Li₂BaTe₂ in I4/mmm by MACE-MPA-0 (machine-learned potential) => stiffness matrix element C44 11.56 GPa, Poisson's ratio (Voigt–Reuss–Hill average) 0.251, isotropic aggregate V_P 3.165 km s⁻¹, transverse sound velocity v_t of the polycrystalline aggregate 1.825 km s⁻¹, Debye temperature derived from elastic moduli 196.5 K
HfPdPb in F4̄3m by r2SCAN => E_form -0.5 eV/atom
AgInSn2 in P4/mmm by HISS => average DOS within approximately ±0.2 eV of the Fermi level 0.329 states/eV per atom, mean Fermi speed 10.88 10⁵ m/s, G_VRH 9.31 GPa, Young's modulus (Voigt–Reuss–Hill average) 26.30 GPa, stiffness matrix element C11 70.55 GPa, stiffness matrix element C12 41.01 GPa
NbCdBr4 in C2/m by r2SCAN+D3(BJ) => computed band gap 0.0 eV
Cs₂Na₃LiF₆ in C2 by LDA (remark: doubtful) => orientationally averaged effective hole mass (harmonic average) 2.104 mₑ
Ta₄TiVN₆ in P6̄ by r2SCAN => calculated density 11.57 g/cm3, nearest-neighbor distance averaged over all atoms 2.056 Å, a 5.137 Å, lattice constant c 5.691 Å, mean Ti-site bond distance (CN = 6) 2.147 Å
copper aluminum disulfide (CuAlS₂) in P6₃/mmc, +1.2% axial strain in the [112̄0] direction by r2SCAN+D3(BJ)-ATM (remark: without LO-TO splitting) => highest Γ-point phonon frequency 506 cm^-1; vs lab value: unstrained CuAlS2 (I-42d): highest zone-centre phonon 446 cm⁻¹ (single crystal, 300 K, Raman scattering)
Mg₂ZnO₃ in C2/m by MACE-MPA-0 (machine-learned potential) => E_form -2.4 eV/atom
ordered ZnS₀.₈Se₀.₂ in Cm by PBEsol => electron band mass 0.15 mₑ
wurtzite boron arsenide in P6₃mc by HSE06 => computed band gap 1.8 eV; vs lab value: BAs (cubic (zinc blende), F-43m): band gap 1.82 eV (single crystal, 300 K, UV-visible absorption)
ordered SrS₀.₈Te₀.₂ in I4/m by HSE06 => computed band gap 3.1 eV
ordered Sn₀.₂₅Si₀.₇₅ in P6̄m2, -0.5% axial strain in the [0001] direction by PBEsol => softest optical mode frequency at q = 0 (negative if unstable) 45.93 cm^-1, average κ_L at room temperature 31.66 W/m·K, κ_ph(300 K) perpendicular to the c axis 38.17 W/m·K, lattice contribution to the c-axis thermal conductivity at room temperature 18.64 W/m·K, direction-averaged lattice contribution to the thermal conductivity at room temperature with every element isotopically pure 34.33 W/m·K
BeCdSi₂As₄ in I4̄ by r2SCAN => mean atomic volume 21 Å³/atom
ScTiZn in P4/nmm by PBEsol => softest optical mode frequency at q = 0 (negative if unstable) 106.3 cm^-1, basal-plane ρ_e-ph at room temperature 50.98 micro-ohm cm, c-axis resistivity due to electron-phonon scattering at room temperature 116.7 micro-ohm cm, λ_ep 0.424, electron mean free path λ (300 K) 2.782 nm
YRhNi in Imma by PET-OMat-S (machine-learned potential) (remark: without LO-TO splitting) => highest Γ-point phonon frequency 261 cm^-1
CaMgH2N2 in Pnnm by AFQMC => cohesive energy of the solid 3.662 eV/atom
CdTl₄P₄S in R3m, constrained to the CdIn₄P₄S lattice by PBE0 => computed direct gap E_g,dir 0.661 eV
Ta3NiPt in Fmm2 by HSE06 => average DOS within approximately ±0.4 eV of the Fermi level 0.552 states/eV per atom, ΔH_mix relative to Ta₃Ni₂ (I4/mmm) and Ta₃Pt₂ (I4/mmm) -14.52 meV per atom
GaBr₂I in P6₃/mmc, -1.5% (112̄0) biaxial strain, out-of-plane dimension fixed by PBEsol (remark: doubtful) => static dielectric constant κ 14
ordered Mg₀.₅Cd₀.₂₅Zn₀.₂₅Te in Pmm2 by WC => E_form -0.5 eV/atom
sulfur (S) in Cmme, under 2 GPa by HSE06+D3 => a 3.792 Å, lattice parameter b 9.437 Å, lattice constant c 4.962 Å, calculated density 2.399 g/cm3, nearest-neighbor distance averaged over all atoms 1.857 Å, smallest first-neighbour distance of sulfur 1.857 Å; vs lab value: S (rhombic α, Fddd) at ambient pressure: density 2.07 g/cm³ (293 K)
KAgSiF₆ in P312 by r2SCAN => mean atomic volume 16 Å³/atom
ZrFe₄Au in F4̄3m, -1.5% biaxial strain parallel to (001) by HISS => computed band gap 0.0 eV
Cs4Au2SbP in Amm2 by PET-OMat-S (machine-learned potential) => Debye temperature derived from elastic moduli 79.67 K
tin sesquioxide (Sn₂O₃) in P2₁/c, -2.25% biaxial strain parallel to (001) by PBEsol (remark: without LO-TO splitting) => highest Γ-point phonon frequency 638 cm^-1
antiperovskite Ca3SnO in Pm-3m by LDA => E_form -1.9 eV/atom
PdPt₂Sb₂ in R3̄m, -2% axial strain in the [11̄00] direction by PET-OMat-S (machine-learned potential) => E_strain 1.260 meV per atom, uniaxial stress (+ tensile, − compressive) -1.066 GPa
IrCoSi2 in Pmn21, on the lattice of IrPdSi2 by optB88-vdW => average DOS within approximately ±0.2 eV of the Fermi level 0.764 states/eV per atom
NbTiMo2 in Imm2, on the lattice of NbWMo2 by HSE12s => computed band gap 0.0 eV
Cu₂CdGeSe₂Te₂ in Fmm2 by HSE06 => mean atomic volume 26 Å³/atom
NbNiCuAl in F4̄3m by PBEsol => average DOS within approximately ±0.2 eV of the Fermi level 0.582 states/eV per atom, mean Fermi speed 3.801 10⁵ m/s, G_VRH 55.45 GPa, Young's modulus (Voigt–Reuss–Hill average) 151.1 GPa, stiffness matrix element C11 218.8 GPa, stiffness matrix element C12 165.7 GPa
CsKBi2O4 in C2 by r2SCANh => computed direct gap E_g,dir 3.175 eV